{"compound": "WMoSe2Te2", "space_group": "P3m1", "method": "r²SCAN+rVV10", "remark": "doubtful: it includes the strain energy of another functional's geometry", "formation enthalpy [eV atom⁻¹]": -0.40}
{"compound": "CdPbSeTe", "space_group": "P3m1", "method": "MACE-MPA-0 (machine-learned potential)", "lowest optical-branch frequency at the BZ center (negative for an imaginary mode) [cm⁻¹]": 15.67}
{"compound": "ordered Sn3P0.5As1.5", "space_group": "R-3m", "method": "r2SCAN", "formation enthalpy [eV atom⁻¹]": 0.28}
{"compound": "M-YTaO4", "space_group": "C2/c", "experimental value": "YTaO4 (P2/c): volume = 12.22 Å³/atom (diffraction)", "method": "RPBE", "mean atomic volume [Å³ per atom]": 12.9}
{"compound": "Zr3Ti3C2N4", "space_group": "Cm", "system": "+3% uniaxial strain along [010]", "method": "PET-MAD-S 1.6 (machine-learned potential)", "E_strain [meV per atom]": 10.78, "uniaxial stress σ (positive in tension) [GPa]": 10.39}
{"compound": "HfTaCSi", "space_group": "R3m", "system": "+1.2% biaxial strain in the (0001) plane", "method": "PET-MAD-S 1.6 (machine-learned potential)", "E_strain [meV per atom]": 2.720, "half-trace of the in-plane stress tensor (compression negative) [GPa]": 2.655}
{"compound": "ordered Al0.5In0.5N", "space_group": "Cm", "system": "+1.5% biaxial strain in the (001) plane", "method": "PBEsol", "effective mass of electrons [m_e]": 0.16}
{"compound": "ordered In0.25Al0.75P", "space_group": "P3m1", "system": "+3% biaxial strain in the (11-20) plane, other dimensions held", "method": "PBEsol0", "calculated electronic band gap [eV]": 2.65}
{"compound": "Mn2PBr", "space_group": "Cm", "system": "+2% uniaxial strain along [100], other dimensions held", "method": "PBE", "net magnetization [μ_B/atom]": 0.00}
{"compound": "ZrSn2PtSe8", "system": "isolated sheet", "method": "r2SCAN", "E_vac − E_VBM [eV]": 6.00}
{"compound": "ordered ZnSe0.2Te0.8", "space_group": "Imm2", "method": "r2SCAN", "formation enthalpy [eV atom⁻¹]": -0.61}
{"compound": "PbZrO3 (PZO)", "space_group": "P4mm", "method": "HSEsol", "calculated direct gap Eg,dir [eV]": 3.624}
{"compound": "LuTaPtZn", "space_group": "P4mm", "method": "r2SCAN", "volumetric mass density [g cm⁻³]": 14.06, "average nearest-neighbour interatomic distance [Å]": 2.812, "lattice parameter a [Å]": 3.320, "cell length c [Å]": 6.603, "average Lu-site bond length (14 nearest neighbors) [Å]": 3.130}
{"compound": "alpha-arsenic monosulfide", "method": "r²SCAN+D3(BJ)", "effective mass of electrons [m_e]": 0.83}
{"compound": "ordered GeS0.5Se0.5", "system": "isolated sheet, -2.4% biaxial strain in its plane", "method": "HSE06@PBE", "E_vac − E_VBM [eV]": 4.52}
{"compound": "BiNbBr8", "space_group": "C2/m", "system": "+1.5% biaxial strain in the (001) plane", "method": "PBE+D3(BJ)", "maximum first-shell bond length around bismuth [Å]": 2.931, "strain perpendicular to the (001) plane [%]": -1.055}
{"compound": "CoZnOTe", "space_group": "P3m1", "method": "CHGNet 0.3.0 (machine-learned potential)", "G_VRH [GPa]": 8.29, "Hill Young's modulus EH [GPa]": 23.31, "elastic modulus C11 [GPa]": 47.07, "elastic modulus C12 [GPa]": 26.69, "elastic modulus C13 [GPa]": 41.54, "elastic modulus C33 [GPa]": 100.9}
{"compound": "GaAlNAs", "space_group": "R3m", "system": "+1.5% biaxial strain in the (0001) plane", "method": "PBEsol", "calculated electronic band gap [eV]": 0.00}
{"compound": "ZnCdSeTe", "space_group": "Pmm2", "system": "-2% uniaxial strain along [010]", "method": "PBEsol", "lattice parameter a [Å]": 4.269, "lattice constant b [Å]": 4.199, "cell length c [Å]": 18.48, "volumetric mass density [g cm⁻³]": 5.778, "average nearest-neighbour interatomic distance [Å]": 2.577, "shortest bond length from Se to its first coordination sphere [Å]": 2.487}
{"compound": "MoSSe", "space_group": "P-6m2", "system": "-2.4% uniaxial strain along [1-100]", "method": "CHGNet 0.3.0+D3(BJ) (machine-learned potential)", "lowest optical-branch frequency at the BZ center (negative for an imaginary mode) [cm⁻¹]": 18.62}
{"compound": "AlBP2", "space_group": "C2/m", "system": "at 8 GPa", "method": "optB88-vdW", "calculated electronic band gap [eV]": 0.00}
{"compound": "GaAl2BAs4", "space_group": "Cm", "system": "at 1 GPa", "method": "PBE", "lattice parameter a [Å]": 27.00, "lattice constant b [Å]": 3.786, "cell length c [Å]": 6.667, "volumetric mass density [g cm⁻³]": 4.238, "average nearest-neighbour interatomic distance [Å]": 2.308, "shortest bond length from Ga to its first coordination sphere [Å]": 2.398}
{"compound": "Fe3Ni5Pt8", "space_group": "Amm2", "method": "r2SCAN", "remark": "doubtful: it includes the strain energy of another functional's geometry", "formation enthalpy [eV atom⁻¹]": -0.21}
{"compound": "La5Pb3", "space_group": "P6_3/mcm", "experimental value": "formation enthalpy = -575.7 kJ/mol (direct isoperibol calorimetry)", "method": "revPBE", "formation enthalpy [eV atom⁻¹]": -0.55}